## NaH₂Sb₃O₉ (P1̄, No. 2)
GGA-PBEsol results
V/N: 13.1 Å³ per atom

## ordered In₀.₅Ga₀.₅Sb₀.₅As₀.₅ (R3m, No. 160)
GGA-PBE results
V/N: 30.1 Å³ per atom

## Ti₃IrSi₄ (Pm, No. 6)
LDA results
V/N: 13.9 Å³ per atom

## PtZnO2 (P4/nmm)
rev-vdW-DF2 results
V/N: 12.4 Å³ per atom

## ZrTaCu₂ (P4mm, No. 99), at p = 2 GPa
GGA-PBE results
V/N: 16.0 Å³ per atom

## Mo₆C₅ (C2/m, No. 12)
r²SCAN results
V/N: 11.4 Å³ per atom

## GeSi7C7Sn (P3m1)
GGA-PBEsol results
V/N: 12.0 Å³ per atom

## cubic PbTiO₃, starting from the Pm-3m structure
optB88-vdW+U results
V/N: 12.6 Å³ per atom
measured: PbTiO3 (P4mm): volume 12.66 Å³/atom (90 K, diffraction)

## TiAl₂ (I4/mmm, No. 139)
r²SCAN results
V/N: 16.0 Å³ per atom
measured: TiAl2 (Cmmm): volume 16.09 Å³/atom (diffraction)

## ThSe₂ (Pnma, No. 62)
r2SCAN+SOC results
V/N: 25.8 Å³ per atom
measured: volume 25.41 Å³/atom (diffraction)

## Ga₂AlBN₂As₂ (P3m1, No. 156)
RPBE+D3 results
V/N: 15.0 Å³ per atom

## TaV₃C₄ (Pm3̄m, No. 221)
r²SCAN results
V/N: 9.6 Å³ per atom

## ordered Mg₀.₅Cd₀.₅SO₄ (Amm2, No. 38)
SevenNet-l3i5 (machine-learned potential) results
V/N: 12.5 Å³ per atom

## PbZnSSe (P3m1)
GGA-PBE results
V/N: 29.1 Å³ per atom

## willemite-II Si3N4 (I-43d), +1% uniaxial strain along [001]
GFN1-xTB (tight binding) results
V/N: 10.5 Å³ per atom
measured: unstrained Si3N4 (P63/m): volume 10.40 Å³/atom (295 K, diffraction)

## MnCoPtNi (Pmmm, No. 47)
GGA-PBE results
V/N: 12.7 Å³ per atom

## TiNbRu₄Al₂ (P4/mmm, No. 123), biaxial ε∥ = +2%, (001) plane
PET-OMAD-S (machine-learned potential) results
V/N: 14.4 Å³ per atom

## ordered Ge₀.₈₇₅Sn₀.₁₂₅ (P3m1, No. 156)
PET-MAD-S 1.6 (machine-learned potential) results
V/N: 24.6 Å³ per atom

## Ga₃PAs₂ (P6₃mc, No. 186)
GGA-PBE results
V/N: 23.0 Å³ per atom

## delta-AuSn (P6₃/mmc, No. 194), biaxial ε∥ = -4.5%, (112̄0) plane
SCAN results
V/N: 21.5 Å³ per atom
measured: unstrained AuSn (P63/mmc): volume 22.35 Å³/atom (diffraction)

## Mg14AlSb (P-6m2), -3.6% biaxial strain in the (10-10) plane
BLYP results
V/N: 22.3 Å³ per atom

## PdNiSi₂ (P4mm, No. 99), at p = 3 GPa
GGA-PBEsol results
V/N: 12.5 Å³ per atom

## ordered Sn₀.₂₅Ge₀.₅Si₀.₂₅O₂ (P3, No. 143)
SevenNet-l3i5 (machine-learned potential) results
V/N: 19.0 Å³ per atom

## TaNbCN (P3m1, No. 156), biaxial ε∥ = -3.6%, (101̄0) plane
r²SCAN results
V/N: 13.3 Å³ per atom